Simulation summary

When Ni3IrSi8 in P4/mmm is calculated with SevenNet-l3i5 (machine-learned potential) (remark: doubtful: it relaxed to a cell whose proportions differ from the given one's by over 8%), the B0 is 165 GPa.
We ran PBEsol on ThCr2Si2-type Pd2BaAs2 in I4/mmm ((001) in-plane biaxial strain of +3.6%) and found that its lattice parameter a is 4.614 Å, its c is 10.04 Å, its density ρ is 7.766 g cm⁻³, its average nearest-neighbor distance is 2.755 Å, its min. As–1NN distance is 2.591 Å and its out-of-plane strain normal to (001) is -3.937 %. In experiments on unstrained Pd2BaAs2 (high-temperature form, ThCr2Si2 type, I4/mmm), a = 4.486, c = 10.315 Å.
When ordered PbGe0.5Sn0.5 in P3m1 (under 4 GPa) is calculated with revTPSS, the calculated electronic band gap is 0.00 eV.
When a two-dimensional crystal of GeS2 (uniaxial strain of +3% in the sheet plane, transverse to the shortest primitive vector, no Poisson relaxation) is calculated with HSE06@PBE, the electron affinity is 4.07 eV.
When hexagonal InN (uniaxial ε_[1-100] = +1.5%, ε⊥ = 0) is calculated with PET-OMat-S (machine-learned potential) (remark: without LO-TO splitting), the highest phonon wavenumber at q = 0 (without LO–TO splitting) is 525 cm⁻¹. Measurements on InN (F-43m) find a highest zone-centre phonon of 457 cm⁻¹ (film, Raman scattering).
When GaTi2 in P6_3/mmc (ε_[11-20] = -1%, uniaxial) is calculated with PW91, the calculated electronic band gap is 0.00 eV.
We ran AM05 on NbLuO4 in P-4m2 and found that its calculated electronic band gap is 1.40 eV.
When SrF2 in Pnma is calculated with PBEsol, the density ρ is 4.787 g cm⁻³, the average nearest-neighbor distance is 2.451 Å, the lattice parameter a is 6.257 Å, the b lattice parameter is 3.769 Å, the c is 7.391 Å and the average of the 7 shortest interatomic distances from the Sr site is 2.487 Å. Experiment gives SrF2 (fluorite, Fm-3m) a density of 4.24 g/cm³.
When NiRhRuCu in F-43m (using the CuRuCoNi cell parameters) is calculated with PBEsol, the magnetic moment is 0.00 μ_B/atom.
We ran optB86b-vdW on AlVO3 in R-3 ((0001) in-plane biaxial strain of -4.5%) and found that its magnetic moment is 0.20 μ_B/atom.
When ordered K0.5Li0.5O4I in R-3m (under 7.5 GPa) is calculated with HSE06@PBE, the calculated electronic band gap is 3.83 eV.
When ordered Ga0.75Al0.125In0.125P in Pm (uniaxial ε_[010] = +1.6%, ε⊥ = 0) is calculated with GFN1-xTB (tight binding), the E_strain is 2.157 meV atom⁻¹ and the stress along the uniaxial loading direction (positive for tension) is 1.899 GPa.
When ScF3 in R-3c is calculated with HSE06, the calculated electronic band gap is 8.65 eV.
We ran PBE on YBi2 in Cmce (+3.6% shear strain between [001] and [100]) and found that its average nearest-neighbor distance is 3.186 Å, its min. Y–1NN distance is 3.232 Å and its first-shell Y bond distance (max.) is 3.506 Å.
When LiO in P4_2/mmc is calculated with MACE-MPA-0 (machine-learned potential), the V/N is 11.3 Å^3/atom. Experiment gives LiO (P63/mmc) a volume of 8.37 Å³/atom (diffraction).
When InGaZnO4 in R3m is calculated with r2SCAN, the CBM effective mass is 0.22 m_e. As measured, InGaZnO4 (R-3m) has an electron mass of 0.2 m_e (Seebeck coefficient against carrier density).
When Si2CGe in P3m1 ((10-10) in-plane biaxial strain of -1%) is calculated with PET-OMAD-S (machine-learned potential), the V/N is 14.8 Å^3/atom.
When Cd6SSe2Te3 in Cm (-1.5% biaxial strain in the (001) plane) is calculated with PBE, the E_strain is 2.530 meV atom⁻¹ and the average in-plane normal stress (+ tensile, − compressive) is -0.843 GPa.
We ran Stillinger-Weber (force field) on ordered Cd0.5Zn0.5Se0.5Te0.5 in P3m1 ((0001) in-plane biaxial strain of +1%) (remark: without LO-TO splitting) and found that its highest phonon wavenumber at q = 0 (without LO–TO splitting) is 296 cm⁻¹.
When Cd4Zn2SeTe5 in Pmm2 ((010) in-plane biaxial strain of +2.4%) is calculated with r2SCAN, the calculated electronic band gap is 0.87 eV.
When Sn2TiSiO8 in Cmm2 is calculated with PBEsol, the calculated electronic band gap is 1.93 eV.
We ran PBEsol on Zr2FeBiTe2 in P-4m2 (+3% biaxial strain in the (001) plane) (remark: doubtful) and found that its E_strain is 16.95 meV atom⁻¹.
When a two-dimensional crystal of SnPbI6 (+1.2% equibiaxial in-plane strain) is calculated with GLLB-SC, the hole conductivity effective mass (directional harmonic mean) is 1.486 m_e.
When SnO2 in Pbca is calculated with PBEsol, the Debye characteristic temperature from elastic data is 473.5 K. As measured, SnO2 (rutile, P42/mnm) has a Debye temperature of 563 K.